Task: estimate the DFT (LDA) result for Pb₂GeBr₆ (P3̄1m).
Answer: mean electronic dielectric constant ε_∞ 5.282 and polarization-averaged long-wavelength refractive index 2.298

Task: estimate the DFT-PBEsol result for Na₆H₂Cl₃F (Cm).
Answer: mean electronic dielectric constant ε_∞ 2.656 and polarization-averaged long-wavelength refractive index 1.630

Q: What does DFT-PBEsol give for ZrSnSiGeO₈ (I4̄m2)?
A: The mean electronic dielectric constant ε_∞ is 4.271, the polarization-averaged long-wavelength refractive index is 2.067 and the optical anisotropy Δn (n_e − n_o) is 0.064.

Task: estimate the DFT-PBEsol result for B₃PAsSb (Cm) (remark: doubtful).
Answer: mean electronic dielectric constant ε_∞ 10.56 and polarization-averaged long-wavelength refractive index 3.250

Q: What does DFT-PBEsol give for SrCaSeS₃ (Aem2) (remark: doubtful)?
A: The mean electronic dielectric constant ε_∞ is 6.573 and the polarization-averaged long-wavelength refractive index is 2.564.

Q: What does DFT (r2SCAN) give for Y₃In₃Se₅S (Cm)?
A: The mean electronic dielectric constant ε_∞ is 8.335 and the polarization-averaged long-wavelength refractive index is 2.887.

Q: What does DFT-PBEsol give for ordered CsI₁.₅Br₀.₅ (Cm)?
A: The mean electronic dielectric constant ε_∞ is 4.094 and the polarization-averaged long-wavelength refractive index is 2.023.

Q: What does DFT-PBEsol give for Sr₂InGa₃O₈ (R3̄m)?
A: The mean electronic dielectric constant ε_∞ is 4.209 and the polarization-averaged long-wavelength refractive index is 2.052.

Q: What does DFT (r2SCAN) give for In₃Al₂GaP₆ (Cm)?
A: The mean electronic dielectric constant ε_∞ is 8.744 and the polarization-averaged long-wavelength refractive index is 2.957.

Measurements on MgSiO3 (Pbca) find an electronic permittivity of 2.76 (along a, 60 K, polarised infrared reflectance). Measurements on MgSiO3 (clinoenstatite) find a refractive index of 1.66 (at 589 nm, single value).
Task: estimate the DFT-PBEsol result for MgSiO3 (Cm).
Answer: mean electronic dielectric constant ε_∞ 3.275 and polarization-averaged long-wavelength refractive index 1.810

Q: What does DFT-PBEsol give for ordered KI₀.₇₅Cl₀.₂₅ (Pm3̄m)?
A: The mean electronic dielectric constant ε_∞ is 2.793, the polarization-averaged long-wavelength refractive index is 1.671 and the optical anisotropy Δn (n_e − n_o) is 0.000.

Q: What does DFT-PBEsol give for Al₅PSb₂As₂ (Cm) (remark: doubtful)?
A: The mean electronic dielectric constant ε_∞ is 10.58 and the polarization-averaged long-wavelength refractive index is 3.253.